* L12 Fe$_3$Ge: DFT-r2SCAN DOS within ~0.4 eV of E$_F$ 0.503 states/eV per atom, spin polarization ratio near the Fermi energy 3.27 %, largest single-site spin moment (m$_{max}$) 2.680 Bohr magnetons; vs observed: ordered moment 2.2 μB (for Fe, magnetization and Mossbauer spectroscopy)
* Zn$_6$S$_5$Te in #156, Cu-on-Zn substitution (site 2 of 6), 1 out of 18: PET-OMat-S (machine-learned potential) substitution energy E$_{sub}$ 1.09 eV
* MnSO$_4$ in #63: r2SCAN+rVV10 largest single-site spin moment (m$_{max}$) 4.587 Bohr magnetons; vs observed: ordered moment 4.8 μB (for Mn, 4.2 K, neutron powder diffraction)
* BaSrTi2O6 in Amm2: PBE0 theoretical maximum bandgap in the neighbourhood of the Fermi energy 4.207 eV, theoretical energy gap between occupied and unoccupied states 4.207 eV; vs observed: Ba0.5Sr0.5TiO3 (alloy, Pm-3m): optical gap 3.96 eV (film)
* shandite-type Sn$_2$Ni$_3$S$_2$: DFT (LDA) (remark: doubtful) DOS within ~0.4 eV of E$_F$ 0.488 states/eV per atom
* ZrGe2Si3O12 in P1: DFT-r2SCAN (remark: doubtful: the cell and its end members may not have kept one structure) ΔH$_{mix}$ relative to GeSiO$_4$ (P2) and ZrSiO$_4$ (P2) 2.359 meV atom⁻¹
* MnCrTe$_2$ in #160: DFT (LDA) (remark: doubtful: it includes the strain energy of another functional's geometry) ΔH$_f$ 0.56 eV/atom
* ordered PdSi$_{0.25}$Ge$_{0.75}$ in #146: DFT-PBE volume per atom 15.8 A^3/atom
* KNiFeAs2 in I-4m2, (100) surface, 7.6 Å film: MACE-MPA-0 (machine-learned potential) surface energy γ 0.69 J m⁻²
* RuLaSi in #129, As-on-Si substitution, 1 out of 8: DFT-r2SCAN substitution energy E$_{sub}$ -0.33 eV
* ScGaAl2O6 in Cm: HSEsol theoretical band gap E$_g$ 5.52 eV
* ZrCuSiAs in P4/nmm, Ta substituting for Zr, 1 in 8: DFT-PBEsol unit-cell parameter a 3.622 Å, c-axis length 9.525 Å, avg. dopant–NN distance (8 neighbors) 2.707 Å, relative variation of the volume per atom -0.807 %
* Rb$_4$ClF$_3$ in #221: SevenNet-0 (machine-learned potential) isotropic aggregate V$_S$ 1.891 km s⁻¹, θ$_D$^el 205.7 K
* BiSb$_3$Se$_3$Te$_3$ in #8, P-on-Se substitution (next to 3 Bi and 3 Sb), 1 out of 9: PBE+D3(BJ) unit-cell parameter a 7.184 Å, b 4.162 Å, c-axis length 19.40 Å, avg. dopant–NN distance (6 neighbors) 2.897 Å, relative variation of the volume per atom -1.563 %
* ErVO4 in I41/amd: DFT-PBE unit-cell parameter a 7.172 Å, c-axis length 6.288 Å, volumetric mass density 5.795 g/cm^3, mean distance to the closest neighbouring atom 1.818 Å, avg. distance from Er to its 8 NNs 2.374 Å; vs observed: a = 7.1, c = 6.28 Å (powder XRD)
* ordered WS$_{1.5}$Te$_{0.5}$ in #26, two-dimensional crystal, 2L: r2SCAN+rVV10 (remark: doubtful) ionization energy 4.08 eV
* Hf$_3$C$_2$N in #139, (001) slab, 6.9 Å thick film: AM05 vacuum work function 3.19 eV
* Rb$_2$Cs$_2$Cl$_3$Br in #25, neutral Cs vacancy (site 2 of 2), 32-atom supercell at +0.8% (100) epitaxial strain ({110} in tetragonal indexing), pure-element chemical potentials: DFT-PBE formation energy E$_f$ 4.19 eV
* TiTa2VO8 in P2/m: DFT-PBEsol volume per atom 11.0 A^3/atom
* Ni$_2$Pt$_2$Fe in #166, (10$\bar{1}$1) slab, 4.6 Å thick film: MACE-MPA-0 (machine-learned potential) surface energy γ 1.96 J m⁻²
* ordered InP$_{0.8}$As$_{0.2}$ in #44: DFT-PBE isotropic aggregate V$_S$ 2.512 km s⁻¹, θ$_D$^el 278.3 K
* Li$_4$NaRb$_3$O$_4$ in #6: SevenNet-0 (machine-learned potential) ΔH$_f$ -1.38 eV/atom
* Sn$_6$Mn$_6$Mg in #191: DFT (LDA) net magnetic moment μ 1.13 μB/atom
* α-MoO$_3$ in #62, two-dimensional crystal, 2L: HSE06@PBE ionization energy 9.56 eV; vs observed: MoO3 (Pnma): ionisation energy 9.5 eV
* ordered Mg$_{0.75}$Zn$_{0.25}$O in #12, (010) slab, 6.0 Å thick film: PBEsol+D3(BJ) theoretical smallest valence-to-conduction band gap at the same k-point 1.589 eV
* MoW$_2$Si$_6$ in #12, (100) slab, 15.6 Å thick film: DFT-PBEsol DOS within ~0.2 eV of E$_F$ 0.334 states/eV per atom
* transjordanite (Ni$_2$P), (10$\bar{1}$0) slab, 20.1 Å thick film: DFT-PBEsol mean distance to the closest neighbouring atom 2.218 Å, height difference between the highest and lowest nuclei in the film 18.64 Å, minimum nearest-neighbour distance 2.142 Å
* CuPt-ordered GaP$_{0.5}$As$_{0.5}$, (11$\bar{2}$0) slab, 3.9 Å thick film: DFT-PBEsol theoretical band gap E$_g$ 1.63 eV; vs observed: bulk GaP0.5As0.5 (alloy, F-43m): band gap 2.0 eV (300 K)
* GaInNAs, (11$\bar{2}$0)-cut slab, slab thickness of about 8 Å, indexed in the ordered cell, As atoms nearest the surface replaced with Sb: DFT-HSE06 ionization energy 5.25 eV
* InGaSSe in R3m, sheet, 2 layers: PBE+D3(BJ) energy of cleavage 0.32 J m⁻²
* AuCuTe in #63, (010) slab, 17.7 Å thick film: DFT (LDA) DOS within ~0.2 eV of E$_F$ 0.226 states/eV per atom
* ZnCdMgO$_3$ in #8, (010) slab, 6.6 Å thick film: HSE06@PBE theoretical band gap E$_g$ 3.02 eV